{"formula": "trigonal MoN2Nb", "sg": "#164", "case": "-4.5% axial strain along [0001] at fixed cross-section", "xc": "DFT-LDA", "N(E) within ~0.2 eV of EF [states/eV per atom]": 0.375, "average Fermi velocity [10⁵ m/s]": 6.166}
{"formula": "MoO6Te", "case": "two-dimensional crystal", "xc": "DFT (PBEsol)", "remark": "doubtful: the gap is so narrow that the bands may be crossed or inverted", "calculated smallest direct gap [eV]": 0.088}
{"formula": "L12 LaSn3", "sg": "Pm-3m", "case": "+2.25% uniaxial strain along [001]", "xc": "r2SCAN meta-GGA", "strain energy per atom [meV/atom]": 1.716, "σ (uniaxial, tension positive) [GPa]": 0.926}
{"formula": "O3-type sodium thiochromite", "xc": "DFT (PBE)", "volume per atom [Å³ per atom]": 18.1, "lab value": "volume = 17.77 Å³/atom (300 K, diffraction)"}
{"formula": "monoclinic MnO4V", "sg": "#14", "case": "biaxially strained by +1.6% in the (010) plane", "xc": "DFT (PBE)", "magnetic moment per atom [μB/atom]": 0.67}
{"formula": "HfS2Se2Sn", "case": "two-dimensional crystal", "xc": "HSE06 hybrid DFT", "ionization potential [eV]": 6.41}
{"formula": "ZnSnO2", "sg": "Pmm2", "case": "at 6 GPa", "xc": "DFT-LDA", "calculated smallest direct gap [eV]": 0.890}
{"formula": "GeSi3", "sg": "P3m1", "case": "+1% biaxial strain in the (10-10) plane", "xc": "GFN1-xTB (tight binding)", "lowest q = 0 optical phonon frequency ν_opt (minus sign if imaginary) [cm-1]": 79.40}
{"formula": "K2Hg3Te4", "sg": "P-43m", "case": "at 1 GPa", "xc": "PET-OMAD-S (machine-learned potential)", "volume per atom [Å³ per atom]": 37.3}
{"formula": "W2SeTe3", "sg": "Pm", "xc": "DFT-LDA", "remark": "doubtful: it includes the strain energy of another functional's geometry", "heat of formation [eV atom⁻¹]": -0.16}
{"formula": "HgBiS2", "sg": "P3m1", "xc": "DFT (PBEsol)", "mass density [g/cm³]": 7.178, "mean nearest-neighbor separation [Å]": 2.576, "length of lattice vector a [Å]": 3.972, "cell parameter along the c axis [Å]": 8.022, "average Hg-site bond length (3 nearest neighbors) [Å]": 2.535}
{"formula": "perovskite potassium trifluoromagnesate", "sg": "#221", "case": "biaxially strained by +3% in the (001) plane", "xc": "PET-OMAD-S (machine-learned potential)", "strain energy per atom [meV/atom]": 10.01, "average of the two in-plane principal stresses (tension taken as positive) [GPa]": 3.950}